AM05 run on Au3Ba4Ge20 [Pm-3n] finished: formation energy = -0.34 eV/atom
vdW-DF-cx run on V5Si3 [I4/mcm] finished: spin moment of V = 0.00 μB
RPBE run on pyrite cobalt disulfide finished: spin moment of Co = 0.94 μB [expt.: ordered moment = 0.9 μB (pyrite, for Co, 2 K)]
r2SCAN0 run on hydroxyl topaz (Al2SiO6H2) [Pnma] finished: calculated band gap = 9.00 eV
PBE0 run on AlTa2C MAX phase (remark: the same as without the splitting, since it is a metal in PBE0) finished: highest phonon at Γ with LO-TO splitting = 695 cm⁻¹
OFR2 run on stannite CZGSe [I-42m] finished: lattice constant a = 5.545 Å, lattice constant c = 11.106 Å [expt.: a = 5.622, c = 11.06 Å (stannite, 300 K)]
DFT-LDA run on Ni3B (trinickel boride) [Pnma] finished: formation energy = -0.32 eV/atom [expt.: formation enthalpy = -0.23 eV/atom (orthorhombic, 298 K)]
B3LYP run on Rb4GeP4S12 [C2/c] finished: formation energy = -0.77 eV/atom
B3LYP run on vacancy-ordered double perovskite Rb2TeBr6 [Fm-3m] finished: lattice constant a = 11.263 Å [expt.: a = 10.774 Å (synchrotron powder X-ray diffraction)]
RPBE run on MgIn2S4 [Imma] finished: volume = 23.5 Å³/atom [expt.: MgIn2S4 (Fd-3m): volume = 21.80 Å³/atom (diffraction)]
r2SCAN+D3 run on scheelite-type strontium molybdate (remark: without LO-TO splitting) finished: highest zone-center phonon = 906 cm-1 [expt.: highest zone-centre phonon = 888 cm⁻¹ (spontaneous Raman)]
PBE+D3 run on cubic Laves phase Co2Zr finished: formation energy = -0.37 eV/atom [expt.: formation enthalpy = -107 kJ/mol (298 K, direct synthesis calorimetry)]
PET-OMATPES (a learned potential that was trained on r2SCAN), at its own relaxed structure and not DFT's run on D022 Pt3V finished: formation energy = -0.52 eV/atom [expt.: formation enthalpy = -110 kJ/mol (direct synthesis calorimetry at 1473 K)]
PBE+D3 run on C15 Al2Ca [Fd-3m] finished: elastic constant C33 = 123 GPa, elastic constant C44 = 45.6 GPa, elastic constant C66 = 45.6 GPa
PBE, Reuss's bound, as under hydrostatic pressure run on BaMgF4 (barium magnesium fluoride) [Cmc21] finished: bulk modulus = 54 GPa [expt.: bulk modulus = 60.65 GPa (orthorhombic, 293 K, adiabatic, Hill average of measured single-crystal constants, ultrasonic pulse)]
HSE run on InHg7S6Cl5 [P-1] finished: lattice constant a = 7.585 Å, lattice constant b = 10.952 Å, lattice constant c = 14.102 Å, cell angle α = 110.52 degrees, cell angle β = 106.87 degrees, cell angle γ = 91.52 degrees